Calculated properties

compound  symmetry  system  experiment  method  cell volume per atom [Å3/atom]
TiTaAl6  #65  biaxially strained by -3% in the (010) plane  -  PET-OMAD-S (machine-learned potential)  14.8
Ta3W5  #47  -  -  DFT (LDA)  16.0
ZnNb2Se6  P42/mnm  at 8 GPa  -  MACE-MPA-0 (machine-learned potential)  21.6
BiSbSe3  Cc  +2% biaxial strain in the (100) plane  -  WC  27.1
SnW2MoS8  #156  -2% [11-20] uniaxial strain  -  r2SCAN+D3(BJ)  18.7
Na3AgS2  #72  biaxially strained by -0.5% in the (001) plane  unstrained Na3AgS2 (Ibam): volume = 23.06 Å³/atom (diffraction)  RPBE  25.0
Na6Se2O8FCl  #225  -  -  SevenNet-l3i5 (machine-learned potential)  16.1
Sr2AlTaS6  #12  -  -  DFT-PBEsol  21.0